Compound, Space group, Case, Theory, Average volume per atom [A^3/atom], measured
tetragonal Sn3Sr2BaO9, P4/mmm, "biaxial ε_∥ = -1.5%, (001) plane", MACE-MPA-0 (machine-learned potential), 13.8, -
rhombohedral GaIn6SbAs6, R3m, -, PET-OMat-S (machine-learned potential), 29.7, -
ZrSnSi2O8, Immm, -1.5% biaxial strain in the (001) plane, PBEsol, 9.9, -
orthorhombic FePbBaO3, Imm2, at 2.5 GPa, PET-OMat-S (machine-learned potential), 16.8, -
MgSnO2, Imma, Imm2 order, r2SCAN, 17.0, -
tetragonal AlGa2N3, I-4m2, -, rSCAN, 11.0, -
hexagonal ordered Sc0.25Ga0.75N, P-6m2, at 3 GPa, PBE, 11.7, -
hexagonal Zn3AuB, P6/mmm, at 6 GPa, PBE, 13.3, -
tetragonal BiIn2F, P4/nmm, -, PBE+D3(BJ), 25.5, -
monoclinic W3Hf3C5, Cm, "biaxial ε_∥ = +1%, (001) plane", PBEsol, 12.1, -
PtCu5, P2/m, -, MACE-MPA-0 (machine-learned potential), 12.8, -
monoclinic SnMnN2, C2/m, "biaxial ε_∥ = +0.8%, (010) plane", MACE-MPA-0 (machine-learned potential), 12.1, -
trigonal V6PN2, P-31m, "ordering with P-31m symmetry, 67% of pairs unlike", LDA, 11.3, -
orthorhombic Hf2Ca2SiCl5, Immm, -, PBEsol, 22.2, -
Sc2V2PtCu, P4/mmm, -, PBEsol, 15.9, -
Ti2NbMoN4, P3m1, +0.5% uniaxial strain along [1-100], SevenNet-l3i5 (machine-learned potential), 10.5, -
rhombohedral ordered CdSe0.5Te0.5, R3m, "biaxial ε_∥ = +2%, (0001) plane", r²SCAN+rVV10, 32.1, -
Ti3Ta2Nb3C4, P3m1, +1.2% biaxial strain in the (0001) plane, PET-OMAD-S (machine-learned potential), 13.6, -
rhombohedral Co3RuSi8, R-3m, at 7.5 GPa, PBE, 12.9, -
O2-lithium cobalt oxide, -, -, PBEsol, 8.0, "LiCoO2 (R-3m): volume = 8.04 Å³/atom (298 K, diffraction)"
fluorite lead fluoride, -, -, PBE, 18.2, volume = 17.46 Å³/atom (diffraction)
trigonal ordered Mg0.5Zn0.5O, P3m1, "ordering with P3m1 symmetry, 50% of pairs unlike", PBE, 12.3, -
orthorhombic FeAsI, Pmn2_1, -, SevenNet-0 (machine-learned potential), 19.4, -
ScAl2Sb3, P-6m2, -, PET-OMAD-S (machine-learned potential), 23.5, -
monoclinic Co2MnCs2O4, Cc, -, PBE+U, 17.7, -
orthorhombic NiPdCoMn, Pmmm, "biaxial ε_∥ = +1%, (001) plane", MACE-MPA-0 (machine-learned potential), 13.0, -
trigonal NbHf2, P-3m1, -, PET-OMat-S (machine-learned potential), 21.3, -
orthorhombic CuYLaO4, Aem2, "biaxial ε_∥ = +2.4%, (010) plane", MACE-MPA-0 (machine-learned potential), 13.7, -
trigonal VZrHfN3, P3m1, "biaxial ε_∥ = -0.8%, (0001) plane", PET-OMat-S (machine-learned potential), 10.9, -
LiAlO2, P41212, -1.6% biaxial strain in the (001) plane, PBE, 10.7, unstrained LiAlO2 (P41212): volume = 10.52 Å³/atom (diffraction)
trigonal ordered Hg0.25Zn0.75S, P3m1, -, PBEsol, 20.7, -
rutile nickel fluoride, P4_2/mnm, -, r2SCAN, 11.0, volume = 11.11 Å³/atom (diffraction)